DFT results

| Crystal | Space group | Case | expt. | Method | Remark | Result |
|---|---|---|---|---|---|---|
| InGa2NAs2 | #156 | - | - | SevenNet-l3i5 (machine-learned potential) | - | elastic stiffness coefficient c44 15.26 GPa; Poisson's ratio νH in the Hill approximation 0.412; empirically predicted hardness HV 1.793 GPa; longitudinal wave velocity of the polycrystalline aggregate 3.794 km/s; transverse sound velocity vt of the polycrystalline aggregate 1.471 km/s; Debye temperature from elastic constants 179.7 K |
| LaBiAl2O6 | #155 | -1.5% biaxial strain in the (0001) plane | - | CHGNet 0.3.0+D3(BJ) (machine-learned potential) | - | E(ε) − E(0) 4.446 meV per atom; average in-plane stress (σxx + σyy)/2 (tensile > 0) -4.429 GPa |
| Hf3TiO8 | #215 | - | - | r²SCAN | - | volume per atom 11 A^3/atom |
| Ti2V2Si3Ge | Pm | - | - | PET-OMat-S (machine-learned potential) | without LO-TO splitting | top zone-centre optical mode 463 1/cm |
| Sb4Se3Te3 | - | atomically thin sheet, -3% biaxial strain in its plane | - | GGA-PBE | - | hole effective mass mh* harmonically averaged over directions 0.205 m_0; E(ε) − E(0) 14.50 meV per atom; mean in-plane stress (σxx + σyy)/2 (negative in compression) -2.670 N/m |
| SnSi2C3 | #156 | -3% biaxial strain in the (0001) plane | - | PET-OMAD-S (machine-learned potential) | without LO-TO splitting | top zone-centre optical mode 949 1/cm |
| K2ClBr | R-3m | -1% biaxial strain in the (0001) plane | - | GGA-PBEsol | - | average in-plane stress (σxx + σyy)/2 (tensile > 0) -0.246 GPa |
| potassium hexachlorotantalate(IV) | #225 | +1% uniaxial strain along [110] | unstrained K2TaCl6 (Fm-3m): volume = 27.72 Å³/atom (293 K, diffraction) | r²SCAN | - | volume per atom 27 A^3/atom |
| Zr2NbV2Re | #12 | -3% biaxial strain in the (010) plane | - | GGA-PBEsol | - | density of states N(E) averaged over approximately EF ± 0.2 eV 1.091 states/eV per atom; E(ε) − E(0) 26.95 meV per atom; average in-plane stress (σxx + σyy)/2 (tensile > 0) -8.699 GPa |
| Pb2SbVO6 | #123 | - | - | GGA-PBEsol | - | ρ 8.930 g/cm3; mean distance to the closest neighbouring atom 2.126 Å; unit-cell edge length a 3.966 Å; unit-cell edge length c 8.076 Å; mean Sb-site bond distance (CN = 6) 2.004 Å |
| In2YAlN4 | #6 | - | - | GGA-PBEsol | - | volume per atom 15 A^3/atom |
| Ag2In | #166 | - | - | GGA-PBEsol | - | density of states N(E) averaged over approximately EF ± 0.2 eV 0.310 states/eV per atom; ⟨vF⟩ 11.52 10⁵ m/s; isotropically averaged Drude plasma energy 8.619 eV; ωp (basal plane) 8.789 eV; Drude plasma frequency for light polarized along c 8.268 eV; ρ0λ averaged over transport directions 8.657 10⁻¹⁶ Ω m² |
| La3Ta2N3O4 | #119 | - | - | MACE-MPA-0 (machine-learned potential) | - | volume per atom 14 A^3/atom |
| YAg | Pm-3m | - | C11 = 102.4 GPa (300 K, experiment quoted from Morris et al. 2004), C12 = 54 GPa (300 K, experiment quoted from Morris et al. 2004) | optB88-vdW | - | density of states N(E) averaged over approximately EF ± 0.2 eV 0.663 states/eV per atom; ⟨vF⟩ 5.358 10⁵ m/s; shear modulus (VRH average) 29.29 GPa; VRH Young's modulus 77.32 GPa; elastic stiffness coefficient c11 101.4 GPa; elastic stiffness coefficient c12 56.49 GPa |
| GeS | R3m | - | GeS (Pnma): volume = 20.54 Å³/atom (diffraction) | optB86b-vdW | - | volume per atom 20 A^3/atom |
| WNi2Al | #225 | - | - | WC | - | volume per atom 13 A^3/atom |